sodium copper palladium fluoride Na₄CuPdF₈ (space group P-1, no. 2); LDA (remark: doubtful: it includes the strain energy of another functional's geometry); ΔH_f: -2.28 eV/atom
GaAl (space group R-3m); PBE (remark: doubtful: it includes the strain energy of another functional's geometry); ΔH_f: 0.04 eV/atom
Ta₃W₃Al₂ intermetallic (space group R32, no. 155); SCAN (remark: doubtful: it includes the strain energy of another functional's geometry); ΔH_f: -0.14 eV/atom
MoWS6 (space group P4cc); rev-vdW-DF2; ΔH_f: -0.44 eV/atom
In₂AlP₂Sb (space group P-3m1, no. 164); PBEsol; ΔH_f: -0.10 eV/atom
Cd₃CoSe₃S (space group Amm2, no. 38); PBE; ΔH_f: -0.41 eV/atom
ordered NaO₃I₀.₂₅Br₀.₇₅ (space group R3, no. 146); MACE-MPA-0 (machine-learned potential); ΔH_f: -0.87 eV/atom
cubic palladium diselenide; SevenNet-l3i5 (machine-learned potential); ΔH_f: -0.25 eV/atom
barium titanium manganese oxide Ba₂TiMnO₆ (space group P4/mmm, no. 123); PBE (remark: not the ground state; doubtful: it includes the strain energy of another functional's geometry); ΔH_f: -2.63 eV/atom
beta-silicon nitride; PET-OMAD-S (machine-learned potential); ΔH_f: -1.25 eV/atom [experiment: formation enthalpy -828 kJ/mol (powder, 298.15 K, fluorine combustion calorimetry)]
TaSiC₂ (space group R3m, no. 160); PBE; ΔH_f: 0.06 eV/atom
indium gallium telluride InGaTe₅ (space group I-4, no. 82); PBE (remark: doubtful: it includes the strain energy of another functional's geometry); ΔH_f: -0.21 eV/atom
Zn₄S₃O (space group P3m1, no. 156); PBE; ΔH_f: -0.90 eV/atom
Ba2CoNiO5 (space group P4/mmm); WC; ΔH_f: -1.94 eV/atom
niobium bismuth chloride NbBiCl (space group P3m1, no. 156), 2D slab, 1L; PBE+D3(BJ); ΔH_f: -0.38 eV/atom
ordered Hf₀.₅Ti₀.₅B₂ (space group Immm, no. 71); PET-OMAD-S (machine-learned potential); ΔH_f: -1.06 eV/atom
MgAg₃ intermetallic (space group I4/mmm, no. 139); PET-OMAD-S (machine-learned potential); ΔH_f: -0.17 eV/atom
Ti₂GeO₆ (space group C2, no. 5); PBEsol; ΔH_f: -2.59 eV/atom
sinoite (disilicon dinitride oxide); LDA; ΔH_f: -1.97 eV/atom [experiment: formation enthalpy -887.5 kJ/mol (sinoite, 298.15 K)]
InGa3N3As (space group Cm); PET-OMAD-S (machine-learned potential); ΔH_f: -0.12 eV/atom
ordered Y₃Ta₀.₅Nb₀.₅O₇ (space group C2/m, no. 12); revPBE (remark: doubtful: it includes the strain energy of another functional's geometry); ΔH_f: -3.21 eV/atom
ordered Ge₁.₅Sn₀.₅SiN₄ (space group Pm, no. 6); MACE-MPA-0 (machine-learned potential); ΔH_f: -0.37 eV/atom
HfPbSi₄N₈ (space group R3m, no. 160); PET-MAD-S 1.6 (machine-learned potential); ΔH_f: -0.61 eV/atom
zinc germanium nitride (space group R3m, no. 160); PET-OMat-S+D3(BJ) (machine-learned potential); ΔH_f: -0.16 eV/atom
Cd₃SeTe₂ (space group Imm2, no. 44); PBE; ΔH_f: -0.51 eV/atom
ordered GeS₁.₇₅Se₀.₂₅ (space group P3m1, no. 156); PBE+D3(BJ); ΔH_f: -0.34 eV/atom
zinc sulfide (space group P4₂/mnm, no. 136); PET-OMat-S (machine-learned potential); ΔH_f: -0.78 eV/atom [experiment: ZnS (F-43m): formation enthalpy -206 kJ/mol (298 K, thermochemical tables)]
ordered Cd₀.₆Zn₀.₄Te (space group Imm2, no. 44); PBE; ΔH_f: -0.46 eV/atom
SnSiGe2 (space group R3m); PBE; ΔH_f: 0.09 eV/atom
Sn3SeS5 (space group R3), sheet, 1 layer; PBE+D3(BJ); ΔH_f: -0.44 eV/atom
InB2Al3P6 (space group Cm); PBEsol; ΔH_f: -0.27 eV/atom
vulcanite (copper monotelluride); PBE+D3; ΔH_f: 0.01 eV/atom [experiment: formation enthalpy -23.6 kJ/mol (powder, 298 K, emf)]